{"compound": "HfW₂TiO₈", "space_group": "Cmmm", "method": "PET-MAD-S 1.6 (machine-learned potential)", "cell volume per atom [Å3/atom]": 11.3}
{"compound": "BaSrHf₂O₆", "space_group": "I4̄2m", "method": "PBE", "cell volume per atom [Å3/atom]": 14.3}
{"compound": "ordered Zn₀.₂₅Cd₀.₇₅S", "space_group": "P4̄3m", "method": "PBEsol", "cell volume per atom [Å3/atom]": 23.1}
{"compound": "ZrPdSn", "space_group": "F-43m", "method": "r2SCAN", "cell volume per atom [Å3/atom]": 21.5, "lab value": "volume 21.05 Å³/atom (diffraction)"}
{"compound": "CaMnCoP₂", "space_group": "I4̄m2", "method": "PET-OMat-S (machine-learned potential)", "cell volume per atom [Å3/atom]": 14.8}
{"compound": "chalcopyrite copper indium sulfide", "space_group": "I4̄2d", "method": "PET-OMAD-S+D3(BJ) (machine-learned potential)", "cell volume per atom [Å3/atom]": 20.1, "lab value": "volume 21.22 Å³/atom (diffraction)"}
{"compound": "tetragonal perovskite BTO", "method": "PET-OMat-S (machine-learned potential)", "cell volume per atom [Å3/atom]": 13.5, "lab value": "volume 12.86 Å³/atom (diffraction)"}
{"compound": "MnBi₂Te₄", "space_group": "R3̄m", "method": "SevenNet-l3i5+D3(BJ) (machine-learned potential)", "cell volume per atom [Å3/atom]": 29.8, "lab value": "volume 31.69 Å³/atom (diffraction)"}